crystal; symmetry; system; measured; functional; remark; result
3R-MoS2; R3m; -; MoS2 (P63/mmc): highest zone-centre phonon = 470 cm⁻¹ (300 K, infrared reflectivity); r²SCAN+D3(BJ); without LO-TO splitting; highest zone-center phonon 471 cm⁻¹
rhombohedral Zr6AlC; R-3, no. 148; -; -; hybrid DFT (HSE06); without LO-TO splitting; highest zone-center phonon 576 cm⁻¹
orthorhombic MoCo2; Cmcm, no. 63; at 20 gigapascals; -; hybrid DFT (HSE06); -; lowest optical phonon at the zone centre (negative if imaginary) 133.3 cm⁻¹
cubic ScTiMn4; F-43m, no. 216; -; -; hybrid DFT (HSE06); doubtful; "density of states within about 0.2 eV of the Fermi level 0.234 states/eV per atom; spin polarisation near the Fermi level -2.18 %; largest spin moment on one atom 1.727 μB"
tetragonal CoGe2; I4/mcm, no. 140; -; CoGe2 (face-centered orthorhombic): density = 7.5 g/cm³; DFT (r2SCAN); -; "density 8.267 g/cm³; mean distance to the nearest neighbour 2.489 Å; lattice constant a 5.711 Å; lattice constant c 5.030 Å; mean distance from the Ge site to its 15 nearest neighbours 2.861 Å"
Cd2HfO4; C2/m; +2.25% biaxial strain in the (001) plane, other dimensions held; -; DFT-PBEsol; -; lowest optical phonon at the zone centre (negative if imaginary) 52.14 cm⁻¹
orthorhombic ordered Rb0.6Li0.4I; Immm, no. 71; -; -; DFT (LDA); -; electron effective mass 0.29 electron masses
SbGa3Se4TeS; Cm; -; -; DFT-PBEsol; doubtful: the cell and its end members may not have kept one structure; energy of mixing from SbGa3Se4Te2 and SbGa3Se4S2 in the Cm structure 21.28 meV/atom
tetragonal Sc2Zr2CoNiZn2; I4mm, no. 107; at 8 gigapascals; -; WC; -; calculated band gap 0.00 eV
Au3Zn; P63/mmc; -; -; PBEsol+SOC; -; density of states within about 0.2 eV of the Fermi level 0.307 states/eV per atom
NiAs-type BaO; P63/mmc; -; -; B3LYP; -; lowest optical phonon at the zone centre (negative if imaginary) 73.30 cm⁻¹
Hf3ScTi4As4; I4mm; on the lattice of Hf3ScTi4P4; -; hybrid DFT (HSE06); -; calculated band gap 0.00 eV